Computed values

According to MACE-MPA-0+D3(BJ) (machine-learned potential), M'-type lutetium tantalate has a cell volume per atom of 11.8 Å³/atom. When it is measured, the volume is 11.92 Å³/atom (diffraction).

At the GGA-PBEsol level, tetragonal La2Ni2Sn in P4/mbm (remark: without LO-TO splitting) shows a highest phonon wavenumber at q = 0 (without LO–TO splitting) of 147 cm-1.

At the DFT-LDA level, the (100) face of tetragonal Ag8Ge in I4/mmm (12.9 Å film) shows an electron work function of 4.62 eV.

According to HSE, Si substituting for C (site 1 of 2) in TaNb2C3 in C2/m (1 in 18) has a D(E) averaged from about 0.4 eV below to about 0.4 eV above EF of 0.273 states/eV per atom.

At the BLYP level, the (111) face of cubic titanium trialuminide (9.1 Å film) shows a D(E) averaged from about 0.2 eV below to about 0.2 eV above EF of 0.405 states/eV per atom.

At the DFT-LDA level, arsenic on the silicon site in a sheet of silicon phosphide (SiP) (1 in 32) shows an electron work function of 4.79 eV.

According to HSE, a (110) film of ordered SrMg0.5Zn0.5 (about 8 Å thick) has a theoretical band gap of 0.00 eV.

According to r²SCAN, a neutral palladium vacancy in tetragonal AuPd2 in I4/mmm (27-atom cell) has an average outward movement of the atoms coordinating the defect site of -0.034 angstrom and a greatest distance moved by any host atom of 0.050 angstrom.

At the HISS level, the (100) surface of Ti6RhCu in I4/mmm (6.4 Å film) shows a D(E) averaged from about 0.2 eV below to about 0.2 eV above EF of 0.490 states/eV per atom.

At the GGA-PBEsol level, carbon on the nitrogen site (site 8 of 8) in trigonal ordered W1.5Mo1.5CrN4 in P3m1 (12.5% C) shows a D(E) averaged from about 0.4 eV below to about 0.4 eV above EF of 0.461 states/eV per atom.

At the Stillinger-Weber (force field) level, triclinic ordered Zn0.6Cd0.4S0.8Se0.2 in P1 shows an aggregate shear-wave velocity VS of 2.753 km s⁻¹ and a θD from elastic constants of 324.4 K.

According to HSE, a neutral oxygen vacancy (site 4 of 5) in triclinic Li2Mo2O10U in P-1 (30-atom cell, from the pure elements) (remark: doubtful: it includes the strain energy of another functional's geometry) has a ΔEf of 4.77 eV.

According to HSE, the (11-20) face of rhombohedral B3V in R-3m (5.8 Å film) has a theoretical band gap of 0.00 eV.

At the r²SCAN+rVV10 level, a sheet of monoclinic Pt3SSe2Te3 in Cm (1 layer) shows a mean distance to the closest neighbouring atom of 2.551 angstrom, an out-of-plane distance between the outermost atoms of 2.834 angstrom, an a of 3.803 angstrom and a b of 19.75 angstrom.

According to HSE, orthorhombic FeNb2PtSn2 in Fdd2 has a theoretical width of the largest electronic gap close to EF of 1.088 eV and a theoretical occupied-unoccupied gap of 1.088 eV.

According to HSE, a (001) film of MnAl2Ge (about 8 Å thick (on the ordered crystal's own axes), with Ga for the outermost Al) has a theoretical band gap of 0.00 eV.